DFT-PBEsol gives Hf3Ge (P42/n) a volume of 19.7 Å³/atom.
DFT (r2SCAN) gives Ba2Mg3In5 (P-4m2) a shear modulus μ of 26 GPa and a Young's modulus (Y) of 63 GPa.
DFT (r2SCAN) predicts that the BaPbGeO4 (011) surface (P212121) has a surface energy of 0.56 J/m2.
hybrid DFT (HSE06) gives AgIr(SO4)2 (C2/m) a volume of 13.1 Å³/atom.
a calculation of effective masses (r2SCAN on HSE06's structure, without spin-orbit coupling) gives zincblende beryllium selenide (F-43m) a ⟨m_h*⟩ of 0.55 m_e, a minimum eigenvalue of the hole effective-mass tensor of 0.55 m_e, a highest hole effective mass in any crystal direction of 0.55 m_e, a hole density-of-states effective mass of 1.88 m_e, a splitting between the top two valence bands at the VBM of 0.00 eV and a minimum energy spacing between the highest and second-highest valence bands near the band edge of 0.00 eV.
r2SCANh gives YAg8Ga7O16 (P1) a theoretical bandgap energy of 1.56 eV.
hybrid DFT (HSE06) predicts that BaCdAsF (P4/nmm) has a theoretical minimum vertical gap between the valence and conduction bands of 1.65 eV.
r2SCAN+rVV10 gives Al2SbP (R3m) a volumetric mass density of 3.49 g/cc, an energy relative to competing phases of 90 meV per atom and an atomization energy per atom of 3.85 eV atom⁻¹.
r2SCAN+rVV10 predicts that BaTm2Te4 (Pnma) has an E_form of -1.80 eV atom⁻¹.
As measured, HfO2 (monoclinic, P21/c) has a formation enthalpy of -1117.6 kJ/mol (298 K, combustion calorimetry). DFT (r2SCAN) gives tetragonal hafnium oxide an E_form of -3.79 eV atom⁻¹.
DFT (r2SCAN) gives WCr11Si24 (F222) a volume of 11.8 Å³/atom.
r2SCAN+rVV10 predicts that Mg2GaPN4 (Pc) has a total magnetic moment per atom of 0.00 Bohr magnetons per atom.
r2SCAN+rVV10 predicts that the (001) surface of AgBiO2 (P21/m) has a surface energy of 0.30 J/m2.
DFT (r2SCAN) predicts that spinel CdIn2O4 (Fd-3m) has a bulk modulus of 147 GPa.
DFT (r2SCAN) predicts that Sc3GeS2 (Immm) has a volume of 18.8 Å³/atom.
In the lab, Ga2S3 (Cc) shows a formation enthalpy of -516.3 kJ/mol, or -1.07 eV/atom (298 K). DFT (r2SCAN) gives monoclinic Ga2S3 (Cc) an E_form of -0.81 eV atom⁻¹.
DFT (r2SCAN) predicts that the wurtzite-derived magnesium germanium nitride (010) surface (atoms: as cut, against: GaN) has an ionisation energy I at the semilocal level of 5.90 eV and a semilocal EA of 2.56 eV.
r2SCAN+rVV10 predicts that Cd4SeS3 (Pmn21) has a shear modulus μ of 15 GPa and a Young's modulus (Y) of 42 GPa.
r2SCAN+rVV10 predicts that CuMg2AlSe4 (I-4) has a bulk modulus of 61 GPa.
When the (110) surface of TiO2 (P42/mnm) is measured, the ionisation energy is 7.67 eV (single crystal, (110) face, UPS work function plus XPS valence-band edge). r2SCAN+rVV10 gives the (110) surface of rutile TiO2 (P42/mnm) a VBM depth below vacuum of 7.62 eV.
DFT (r2SCAN) predicts that HoCuGe (P63mc) has a volume of 18.4 Å³/atom.
DFT (r2SCAN) gives LuGa(BO3)2 (R-3) an E_form of -2.83 eV atom⁻¹.
r2SCAN+rVV10 gives LaAuZnAs2 (Cm) a total magnetic moment per atom of 0.00 Bohr magnetons per atom.
DFT (r2SCAN) predicts that La2Zn2O5 (Cc) has a volumetric mass density of 6.33 g/cc, an energy relative to competing phases of 76 meV per atom and an atomization energy per atom of 5.48 eV atom⁻¹.
the study of a defect (r2SCAN, against HSE06's band edges) gives the Zn interstitial (Zn_{i}) in lutetium hafnate (C2/m) a mid-gap defect formation energy in the most favourable chemical-potential limit of 0.62 eV and a formation energy of the interstitial with the Fermi level at midgap, referenced to the pure element of 0.62 eV.
DFT (r2SCAN) gives Ni4Al (P4/mmm) a bulk modulus of 205 GPa.
Measurements on LaB2O4Cl (P-1) find a volume of 13.53 Å³/atom (diffraction). r2SCAN+rVV10 gives LaB2O4Cl (P-1) a volume of 13.3 Å³/atom.
HSE06+D3 predicts that (NSF3)15(NSeF3) (Cm) has an E_form of -0.83 eV atom⁻¹.
G0W0@r2SCAN predicts that dolomite-type SrSn(BO3)2 (R-3) has a theoretical G₀W₀ quasiparticle band gap of 7.00 eV.
r2SCAN+rVV10 predicts that MgHgS2 (P-4m2) has a hydrogenic donor ionization energy E_D of 20.6 meV, an effective donor Bohr radius a_D of 29.6 Å and a static dielectric constant for point-charge screening of 11.9.
DFT (r2SCAN) predicts that ThP2 (Pnma) has a total magnetic moment per atom of 0.00 Bohr magnetons per atom.
hybrid DFT (HSE06) gives defect chalcopyrite mercury gallium telluride a theoretical bandgap energy of 1.47 eV.